Computed values

DFT (LDA) gives TiO2-II [Pbcn] (-1% uniaxial strain along [001]) a calculated band gap of 2.67 eV. Experiment gives TiO2 (Pbcn) an optical gap of 3.18 eV (nanostructure, roughly, taken as an indirect gap, at an unstated temperature, by EELS and diffuse reflectance, on a nanocrystalline powder).

DFT-PBEsol gives NiFe₄ [Fmmm, No. 69] (ε_biax = +1% in the (001) plane) a calculated band gap of 0.00 eV.

LAK gives AlGaInP₃ [P3m1, No. 156] (ε_biax = +2.25% in the (112̄0) plane) a calculated band gap of 1.78 eV.

PBE+D3(BJ) predicts that K2Al2SSe3 [P3m1] has a calculated band gap of 0.00 eV.

DFT-r2SCAN predicts that a sheet of AlSe (-0.75% uniaxial strain along a shortest lattice vector) has a calculated band gap of 1.96 eV.

PBE+D4 gives ordered CdS₀.₅Se₀.₅ [P3m1, No. 156] (ε_biax = +1% in the (0001) plane, all other strains zero) a calculated band gap of 0.58 eV.

HSE03 gives ordered Ge₀.₅₆₂₅Si₀.₄₃₇₅ [P3m1, No. 156] (ε_biax = +1.5% in the (101̄0) plane) a calculated band gap of 0.44 eV.

DFT (LDA) predicts that Lu4IrAuAg2 [R-3m] (-3.6% uniaxial strain along [0001]) has a calculated band gap of 0.00 eV.

DFT-PBE predicts that MnNaF₄ [P2₁/c, No. 14] (FM state) has a calculated band gap of 1.29 eV.

DFT-r2SCAN gives SbVC₂ [P6₃mc, No. 186] a calculated band gap of 0.00 eV.

PW91 predicts that BiNaS₂ [P4/mmm, No. 123] (pressurized to 4 GPa) has a calculated band gap of 0.00 eV. Experimentally, BiNaS2 (alloy, Fm-3m) has a band gap of 1.4 eV (nanostructure, optical absorption).

PBE0@PBE predicts that a nanosheet of In₆Se₅S has a calculated band gap of 2.91 eV.

DFT-HSE06 gives GaInY₂O₆ [P3̄m1, No. 164] a calculated band gap of 2.67 eV.

DFT-HSE06 gives HfMgO₃ [P4mm, No. 99] (constrained to the MgTiO₃ lattice) a calculated band gap of 3.54 eV.

PBE0@PBE predicts that MgSrS₂ [P4/mmm, No. 123] has a calculated band gap of 3.22 eV.

DFT-PBEsol predicts that ordered WS₁.₂₅Se₀.₇₅ [Pm, No. 6] (ordered Pm structure with 40% unlike-atom pairs) has a calculated band gap of 0.78 eV.